We ran DFT-PBEsol on NbAg3S2Se2 (Cmm2, no. 35) and found that its volume is 27 Å³/atom. We ran PET-OMat-S (machine-learned potential) on silicon carbide (P21/m, no. 11) (under an applied pressure of 2.5 GPa) and found that its volume is 10 Å³/atom. When SiC (R3m) at ambient pressure is measured, the volume is 10.33 Å³/atom (diffraction). When Co3NiCu2 (P4mm) is calculated with PET-OMat-S (machine-learned potential), the volume is 11 Å³/atom. We ran CHGNet 0.3.0 (machine-learned potential) on CoLiSi2O6 (R3, no. 146) and found that its volume is 8 Å³/atom. When Cu3Pt (Pm-3m, no. 221) (-1% isotropic strain within the (110) plane) is calculated with DFT (r2SCAN), the volume is 12 Å³/atom. When silicon-II is calculated with MACE-MPA-0 (machine-learned potential), the volume is 15 Å³/atom. Experiment gives Si (Fd-3m) a volume of 20.02 Å³/atom (diffraction). We ran EAM (force field) on Co5Pd4Fe4 (I4/m, no. 87) and found that its volume is 13 Å³/atom. We ran PET-MAD-S 1.6 (machine-learned potential) on Mo2La2C3 (C2/m, no. 12) and found that its volume is 17 Å³/atom. We ran DFT (LDA) on 2H-niobium disulfide (-0.75% uniaxial strain parallel to [1-100]) and found that its volume is 17 Å³/atom. We ran OFR2 on YCaB2Se6 (R-3, no. 148) and found that its volume is 26 Å³/atom. We ran PET-MAD-S 1.6 (machine-learned potential) on La4CuAg2In (R-3m) and found that its volume is 27 Å³/atom. We ran r²SCAN+rVV10 on InBN2 (C2/m) and found that its volume is 11 Å³/atom. When Mo2Ta4C3 (P3m1, no. 156) is calculated with HISS+SOC, the volume is 13 Å³/atom. We ran PET-OMat-S (machine-learned potential) on bismuth oxysulfide (Pnnm, no. 58) (+1% isotropic strain within the (100) plane) and found that its volume is 19 Å³/atom. When Al4N3P (R3m, no. 160) is calculated with DFT (r2SCAN), the volume is 12 Å³/atom. We ran AM05 on LaPbNaBr6 (P3, no. 143) and found that its volume is 29 Å³/atom. When SnMgCs2Te4 (I-42m, no. 121) is calculated with DFT-PBEsol, the volume is 38 Å³/atom. We ran hybrid DFT (HSE06) on YbH4As2 (I41/amd) and found that its volume is 18 Å³/atom. When Al2Ga2NP3 (P3m1, no. 156) is calculated with LAK, the volume is 18 Å³/atom. We ran DFT-PBEsol on indium disilicate (C2/m, no. 12) (-1.6% uniaxial strain parallel to [001]) and found that its volume is 12 Å³/atom. In the lab, unstrained In2Si2O7 (C2/m) shows a volume of 11.89 Å³/atom (300 K, diffraction). We ran r²SCAN+D3(BJ) on VZr2S3Se3 (R3) and found that its volume is 22 Å³/atom. When ordered Hf0.75Zr0.25Se0.75Te1.25 (P3m1, no. 156) (under an applied pressure of 1 GPa) is calculated with rev-vdW-DF2, the volume is 27 Å³/atom. When Ga3PO7 (R3m) is calculated with DFT (r2SCAN), the volume is 11 Å³/atom. Measurements on it find a volume of 11.06 Å³/atom (293 K, diffraction). We ran DFT (r2SCAN) on thortveitite-type scandium pyrogermanate (under an applied pressure of 12 GPa) and found that its volume is 12 Å³/atom. We ran N12 on NiPt2PdGe2 (P3m1, no. 156) (under an applied pressure of 1.5 GPa) and found that its volume is 14 Å³/atom. When 2H delafossite silver aluminate (+2.4% isotropic strain within the (11-20) plane) is calculated with hybrid DFT (HSE06), the volume is 11 Å³/atom. Measurements on unstrained AgAlO2 (P63/mmc) find a volume of 11.09 Å³/atom (diffraction). When CdZnHfMg (I4/mmm, no. 139) is calculated with DFT-PBEsol, the volume is 19 Å³/atom. We ran DFT (LDA) on ordered Cd0.75Hg0.25Se (Pm, no. 6) (-2.4% isotropic strain within the (100) plane) and found that its volume is 27 Å³/atom. When NiPt (R-3m, no. 166) is calculated with BEEF-vdW, the volume is 14 Å³/atom. When FeNaRb2H6 (P-3m1, no. 164) is calculated with SevenNet-0 (machine-learned potential), the volume is 16 Å³/atom. We ran r²SCAN+D3(BJ) on Zr3VHfS10 (P3m1, no. 156) and found that its volume is 22 Å³/atom. When Ru3WNb2Ti2 (P4mm, no. 99) is calculated with SevenNet-0 (machine-learned potential), the volume is 16 Å³/atom.